[PET-OMAD-S (machine-learned potential)] Cd2Zn3S2Se3 (R3m), -1% biaxial strain in the (11-20) plane: lowest zone-centre optic mode frequency (negative when imaginary) = 28.97 cm-1
[r2SCAN] Zr2NbC2 (C2/c): density of states N(E) averaged over approximately E_F ± 0.2 eV = 0.396 states/eV per atom
[PBEsol] KAcPb2Se4 (#139): CBM effective mass = 0.15 m_0
[HSEsol] Rb2Te5 (C2/m): calculated bandgap energy = 0.83 eV
[r2SCAN] Zn3MoN4 (Pmn21): unit-cell parameter a = 6.499 angstrom, b = 5.622 angstrom, lattice parameter c = 5.296 angstrom, density = 5.974 g cm⁻³, mean nearest-neighbor separation = 1.922 angstrom; vs measured: a = 6.549, b = 5.673, c = 5.311 Å (295 K, diffraction, on the paper's own axes)
[PBEsol] Ga4Al3As3Sb4 (R3m), on the lattice of Ga4Al3P3Sb4 (remark: without LO-TO splitting): highest-frequency Γ mode without LO–TO splitting = 377 cm-1
[PBEsol] Mg2CdZnSe4 (#115), (110) biaxial strain, ε_∥ = +2%, ε_⊥ = 0: E(ε) − E(0) = 6.843 meV/atom, mean in-plane normal stress in the tension-positive convention = 2.053 GPa
[MACE-MPA-0 (machine-learned potential)] Pd3Se2 (#155), under an applied pressure of 2.5 GPa: V/N = 18.7 Å³/atom